DFT results

We ran HSE06+D3(BJ) on silicon carbide in Cmmm, #65 (pressurized to 2 GPa) and found that its cell volume per atom is 13.9 A^3/atom. As measured, SiC (R3m) at ambient pressure has a volume of 10.33 Å³/atom (diffraction). We ran r2SCAN meta-GGA on Ca<sub>3</sub>SiO in Imma, #74 (-1.2% [010] uniaxial strain) and found that its unit-cell parameter a is 6.648 Å, its unit-cell edge length b is 9.275 Å, its lattice parameter c is 6.676 Å, its crystal density is 2.652 g/cm3, its avg. NN distance r<sub>NN</sub> is 2.495 Å and its minimum distance from Ca to its nearest neighbors is 2.332 Å. When Ca3SiO (Imma) is measured, a = 6.668, b = 9.43, c = 6.668 Å (single crystal, 295 K, single-crystal XRD, on the paper's own axes). When La<sub>2</sub>Al<sub>2</sub>SeS<sub>3</sub> in Pm, #6 is calculated with r2SCAN meta-GGA, the conduction-band effective mass is 1.65 m₀. We ran r2SCAN meta-GGA on YScIn<sub>2</sub>N<sub>4</sub> in P4mm, #99 (under biaxial strain of +2% in the (001) plane) and found that its calculated E<sub>g</sub>^dir is 1.115 eV. When CsSbBr6 in R-3 (on the lattice of CsSbCl6) is calculated with PET-OMat-S (machine-learned potential), the lowest Γ-point phonon frequency excluding acoustic modes (imaginary reported as negative) is 33.98 cm^-1. When Ga<sub>3</sub>AlBAs<sub>5</sub> in R3m, #160 is calculated with PET-MAD-S 1.6 (machine-learned potential), the bulk modulus B<sub>0</sub> is 73 GPa. When Ga<sub>2</sub>Al<sub>2</sub>As<sub>3</sub>Sb in C2, #5 is calculated with GFN1-xTB (tight binding), the bulk modulus B<sub>0</sub> is 61 GPa. When Ca2MgPAs in Cmc21 (+0.8% biaxial strain in the (010) plane) is calculated with GGA-PBEsol (remark: without LO-TO splitting), the top zone-centre optical mode is 346 cm^-1. We ran EAM (force field) on PtAu in Pm-3m, #221 (remark: without LO-TO splitting) and found that its top zone-centre optical mode is 116 cm^-1. When LiCu<sub>2</sub>VSe<sub>3</sub>S in Cm, #8 is calculated with GGA-PBEsol (remark: doubtful), the orientationally averaged electronic relative permittivity ε<sub>r</sub>,∞ is 6.468 and the static refractive index n(0) averaged over directions is 2.543. We ran r²SCAN+rVV10 on Ca<sub>2</sub>Rh<sub>3</sub>Ni in R-3m, #166 (+2% [1-100] uniaxial strain) and found that its cell volume per atom is 16.8 A^3/atom. When La2O2BrI in P4mm is calculated with r2SCAN meta-GGA, the cell volume per atom is 25.2 A^3/atom.